Computed values

Task: estimate the PET-OMat-S (machine-learned potential) result for Fe7O8 (#166) (remark: doubtful).
Answer: volume 10.9 Å³ per atom

Q: What does r2SCAN give for cubic BaZrO3 (Pm-3m) (at 4 GPa)?
A: The volume is 14.5 Å³ per atom.
In experiments on BaZrO3 (Pm-3m) at ambient pressure, the volume is 14.73 Å³/atom (diffraction).

Q: What does CHGNet 0.3.0 (machine-learned potential) give for KCaCO3F (#187)?
A: The volume is 14.8 Å³ per atom.
When it is measured, the volume is 14.32 Å³/atom (293 K, diffraction).

Q: What does LDA give for ordered MoS0.75Se1.25 (#156)?
A: The volume is 18.5 Å³ per atom.

Q: What does PBEsol give for Cs2AgGaCl6 (#123)?
A: The volume is 26.5 Å³ per atom.

Q: What does SevenNet-0 (machine-learned potential) give for CoNiGeSi (#25) (biaxially strained by -1% in the (100) plane)?
A: The volume is 12.2 Å³ per atom.

Task: estimate the PBEsol result for LiZn (#166) (under 6 GPa pressure).
Answer: volume 12.9 Å³ per atom
As measured, LiZn (Fd-3m) at ambient pressure has a volume of 15.14 Å³/atom (diffraction).

Q: What does PBE give for Pb4SnTe5 (#139)?
A: The volume is 34.8 Å³ per atom.

Task: estimate the r2SCAN result for ordered Hf0.125Ti0.875Si (#8) (-2.4% [010] uniaxial strain).
Answer: volume 14.9 Å³ per atom

Task: estimate the PBE+D3(BJ) result for WMoSe4 (P-6m2) (-0.75% biaxial strain in the (0001) plane).
Answer: volume 19.6 Å³ per atom

Task: estimate the PET-OMAD-S (machine-learned potential) result for ordered Sc0.5Ga0.5N (#156) (biaxially strained by +3% in the (11-20) plane).
Answer: volume 13.2 Å³ per atom

Task: estimate the PBEsol result for tungsten diphosphide (#194).
Answer: volume 16.4 Å³ per atom
In experiments on WP2 (Cmc21), the volume is 14.64 Å³/atom (diffraction).

Q: What does PBE+D3(BJ) give for MgZn2O3 (P-3m1) (+1.5% biaxial strain in the (0001) plane)?
A: The volume is 9.9 Å³ per atom.

Q: What does PBE give for scandium niobate (#115)?
A: The volume is 10.8 Å³ per atom.

Task: estimate the PBEsol result for AgAlAs2P2 (C2) (at 1 GPa).
Answer: volume 20.0 Å³ per atom

Task: estimate the PBE result for LuZrNbAl (#25).
Answer: volume 21.2 Å³ per atom